Simulation summary

crystal & space group & case & method & remark & result & lab value \\
\hline
Ga5As4Sb & R3m, No. 160 & - & r²SCAN & - & formation enthalpy -0.4 eV atom⁻¹ & - \\
BiIn4Sb3 & I4mm, No. 107 & - & DFT-LDA & - & calculated bandgap 0.0 eV & - \\
ScMgSe2 & P4/mmm, No. 123 & - & MS1 & - & density of states N(E) averaged over approximately E_F ± 0.2 eV 0.398 states/eV per atom; mean magnitude of the group velocity on the Fermi surface 6.039 10⁵ m/s & - \\
ReVSb4 & Cm, No. 8 & - & GGA-PBEsol & - & lowest optical-branch frequency at the BZ center (negative for an imaginary mode) 91.37 cm-1 & - \\
Hg3SSe2 & P3m1, No. 156 & -0.8% [11-20] uniaxial strain & r²SCAN & - & lowest optical-branch frequency at the BZ center (negative for an imaginary mode) 15.40 cm-1 & - \\
Pb2SSe & I41/amd, No. 141 & - & SevenNet-l3i5 (machine-learned potential) & without LO-TO splitting & ω_max(Γ) 159 cm-1 & - \\
Ca2P & R-3m, No. 166 & - & r²SCAN+D3(BJ) & - & lattice parameter a 4.189 Å; lattice parameter c 20.23 Å; volumetric mass density 1.800 g/cc; average nearest-neighbor distance 2.819 Å; average distance from Ca to its 3 nearest neighbors 2.819 Å & - \\
orthorhombic indium orthovanadate & - & +1.6% [100] uniaxial strain & GGA-PBEsol & - & mean atomic volume 14 Å3/atom & unstrained InVO4 (Cmcm): volume 13.53 Å³/atom (diffraction) \\
RbClF & I4/mmm, No. 139 & - & GGA-PBEsol & - & modulus of rigidity (Hill average) 9.11 GPa; Hill-averaged Young's modulus 23.98 GPa; C11 33.60 GPa; C12 15.74 GPa; C13 10.02 GPa & - \\
HfZn2Ge & P4/mmm & - & HSE & - & density of states N(E) averaged over approximately E_F ± 0.2 eV 0.324 states/eV per atom; mean magnitude of the group velocity on the Fermi surface 7.725 10⁵ m/s; modulus of rigidity (Hill average) 59.99 GPa; Hill-averaged Young's modulus 151.9 GPa; C11 200.7 GPa; C12 78.30 GPa & - \\
GaLiNiCa & R3m, No. 160 & - & rSCAN & doubtful: it includes the strain energy of another functional's geometry & formation enthalpy -0.3 eV atom⁻¹ & - \\
Cu2SrGe & R-3m, No. 166 & - & N12 & - & lowest optical-branch frequency at the BZ center (negative for an imaginary mode) 67.44 cm-1 & - \\
Pd & Fm-3m & +1.5% biaxial strain in the (111) plane & DFT-LDA & - & mean atomic volume 14 Å3/atom & unstrained Pd (Fm-3m): volume 14.71 Å³/atom (diffraction) \\
Sb2Ga2Al3As7 & R3m & - & DFT-LDA & doubtful: it includes the strain energy of another functional's geometry & formation enthalpy -0.1 eV atom⁻¹ & - \\
V4WSc & F-43m, No. 216 & - & PET-OMAD-S (machine-learned potential) & - & lowest optical-branch frequency at the BZ center (negative for an imaginary mode) 142.5 cm-1 & - \\
IrCsS2 & P-3m1, No. 164 & - & RS-DDH & - & calculated bandgap 2.1 eV & - \\
copper aluminium disulphide & P63/mmc, No. 194 & +1.2% [11-20] uniaxial strain & r²SCAN+D3(BJ)-ATM & - & mean atomic volume 18 Å3/atom & unstrained CuAlS2 (I-42d): volume 18.57 Å³/atom (diffraction) \\
GaAgYCa & F-43m, No. 216 & - & PET-MAD-S 1.6 (machine-learned potential) & - & v_L (polycrystal) 4.192 km/s; v_t (polycrystal) 2.408 km/s; Debye temperature from elastic constants 276.6 K & - \\
L12-ordered Ni3Au & - & lattice parameters set to AuCu3 values & GGA-PBEsol & - & density of states N(E) averaged over approximately E_F ± 0.2 eV 1.770 states/eV per atom; mean magnitude of the group velocity on the Fermi surface 1.853 10⁵ m/s; spin polarization near E_F -79.02 %; maximum site-projected spin moment 0.503 Bohr magnetons & - \\
WSnS4 & P1, No. 1 & - & vdW-DF-C09 & - & calculated bandgap 0.0 eV & - \\
MgBa2Se2I2 & I4/mmm, No. 139 & - & GGA-PBEsol & - & direction-averaged hole mass m_h (harmonic mean) 0.683 mₑ; modulus of rigidity (Hill average) 15.85 GPa; Hill-averaged Young's modulus 40.98 GPa; C11 65.06 GPa; C12 21.65 GPa & - \\
chalcopyrite ZnSnAs2 & I-42d & -0.5% biaxial strain in the (001) plane & optPBE-vdW & without LO-TO splitting & ω_max(Γ) 224 cm-1 & - \\
AlZnPd2 & Fm-3m, No. 225 & - & HISS & - & calculated bandgap 0.0 eV & - \\
K2Li2SeTe & P4mm & -1.2% uniaxial strain along [110] & HSE & - & calculated bandgap 3.2 eV & - \\
Al4BSb5 & R3m, No. 160 & - & revTPSS & - & density of states N(E) averaged over approximately E_F ± 0.2 eV 0.034 states/eV per atom & - \\
Zn3MgTe4 & P-4m2, No. 115 & - & HSE & - & calculated direct band gap 2.388 eV & Zn3MgTe4 (alloy, F-43m): band gap 2.4 eV (UV-vis-NIR transmittance) \\
Zn3Hg3Mg2S8 & P3m1, No. 156 & - & GGA-PBEsol & - & Debye temperature from elastic constants 235.1 K & - \\
MgLa2Zn & Fm-3m & - & MACE-MPA-0 (machine-learned potential) & - & v_L (polycrystal) 3.547 km/s; v_t (polycrystal) 1.975 km/s; Debye temperature from elastic constants 213.5 K & - \\
calcium magnesium dioxide & Pmmn, No. 59 & +0.8% (001) biaxial strain & PET-MAD-S 1.6 (machine-learned potential) & - & total energy per atom referenced to zero strain 1.312 meV atom⁻¹; mean in-plane normal stress in the tension-positive convention 2.246 GPa & - \\
W2Co & I4/mcm & - & GGA-PBEsol & - & formation enthalpy 0.0 eV atom⁻¹ & - \\
Sb5AsP6 & P31m, No. 157 & - & r²SCAN+D4 & - & mean atomic volume 27 Å3/atom & - \\
RbScO2 & P63/mmc & at 1.5 GPa & HSE & - & calculated direct band gap 5.578 eV & - \\